Cd3HgS2Se2 (Pmm2) by PET-OMat-S (machine-learned potential) -> formation energy from the elements -0.5 eV per atom
rhombohedral molybdenum(IV) sulfide by GFN1-xTB (tight binding) (remark: doubtful: it relaxed to a cell whose proportions differ from the given one's by over 8%) -> volume per atom 18 A^3/atom; vs observed: volume = 17.68 Å³/atom (diffraction)
monoclinic CrTi2HfN4 (P2/m), +1.6% (001) biaxial strain by DFT (LDA) -> near-Fermi-level density of states (DOS, window half-width ≈ 0.2 eV) 0.442 states/eV per atom, spin polarization near the Fermi level -14.45 %, maximum local spin moment 1.345 Bohr magnetons, strain energy per atom 8.069 meV per atom, mean in-plane stress (negative in compression) 8.548 GPa
TiNbVN3 (P3m1), +1.6% biaxial strain in the (11-20) plane, other dimensions held by DFT-PBE -> mean distance to the closest neighbouring atom 2.153 Å, minimum distance from Ti to its nearest neighbors 2.181 Å, maximum first-shell Ti–neighbour separation r_max 2.192 Å
hexagonal Mo2CoNiP2 (P-62m), +1% biaxial strain parallel to (0001), zero out-of-plane strain by MACE-MPA-0 (machine-learned potential) -> strain energy per atom 4.667 meV per atom, mean in-plane stress (negative in compression) 6.024 GPa
tetragonal Ni3Al5 (P4/mmm), -1% (001) biaxial strain by EAM (force field) (remark: doubtful: it relaxed to a cell whose proportions differ from the given one's by over 8%) -> volume per atom 12 A^3/atom
tetragonal KLiSnN2 (P-4m2) by DFT (r2SCAN) -> volume per atom 17 A^3/atom
tetragonal AgCoAl (I4mm), +3% (001) biaxial strain by DFT-PBEsol -> near-Fermi-level density of states (DOS, window half-width ≈ 0.2 eV) 0.495 states/eV per atom, strain energy per atom 11.43 meV per atom, mean in-plane stress (negative in compression) 4.484 GPa
monoclinic Tl3AsSe2S (Cm) by PET-OMat-S (machine-learned potential) -> volume per atom 31 A^3/atom
orthorhombic MnPdPtNi (Pmmm), constrained to the MnCoPtNi lattice by DFT-PBE (remark: doubtful) -> near-Fermi-level density of states (DOS, window half-width ≈ 0.2 eV) 0.904 states/eV per atom, spin polarization near the Fermi level 10.30 %
tetragonal PbTiO3 (P4mm), +2% biaxial strain in the (001) plane, other dimensions held by DFT-PBEsol -> mean distance to the closest neighbouring atom 2.006 Å, minimum distance from O to its nearest neighbors 1.759 Å, maximum first-shell O–neighbour separation r_max 2.005 Å
monoclinic La5N4Sb (C2/m), -1.5% biaxial strain parallel to (010), zero out-of-plane strain by PET-OMat-S (machine-learned potential) -> strain energy per atom 4.754 meV per atom, mean in-plane stress (negative in compression) -2.207 GPa
tetragonal Pd2Fe3 (I4/mmm) by SevenNet-0 (machine-learned potential) -> G_VRH 96.27 GPa, Young's modulus (Voigt–Reuss–Hill average) 255.8 GPa, C11 320.2 GPa, C12 211.8 GPa, C13 213.4 GPa, C33 320.9 GPa
hexagonal LiHg2 (P6/mmm) by rVV10 -> near-Fermi-level density of states (DOS, window half-width ≈ 0.2 eV) 0.336 states/eV per atom
hexagonal phosphorus(III) bromide (P63) by SevenNet-l3i5+D3(BJ) (machine-learned potential) -> formation energy from the elements -0.6 eV per atom
rhombohedral ordered In0.4Ga0.6N (R3m) by DFT-PBEsol (remark: without LO-TO splitting) -> highest phonon wavenumber at q = 0 (without LO–TO splitting) 697 1/cm